CeNi5 (P6/mmm): theory against experiment

Band gap: calculated: r2SCAN meta-GGA 0.00 eV; DFT (PBE) 0.00 eV | measured: 0 eV (a metal, no gap)
Density: calculated: r2SCAN meta-GGA 8.96 g/cm³; DFT (PBE) 8.7 g/cm³ | measured: 8.75 g/cm³ (CaCu5 type, X-ray density from lattice constants)
Formation energy: calculated: r2SCAN meta-GGA -0.299 eV/atom; DFT (PBE) -0.343 eV/atom | measured: -168 kJ/mol, or -0.291 eV per atom (formation enthalpy, by direct synthesis calorimetry); -168.6 kJ/mol, or -0.2912 eV/atom (formation enthalpy, powder, high-temperature direct synthesis calorimetry); -199 kJ/mol, or -0.344 eV/atom (formation enthalpy, CaCu5 type)
Debye temperature: calculated: r2SCAN meta-GGA 396 K | measured: 347 K (calorimetric)
Volume: calculated: r2SCAN meta-GGA 13.39 Å³/atom; DFT (PBE) 13.79 Å³/atom | measured: 13.62 Å³/atom (diffraction); 13.72 Å³/atom (diffraction)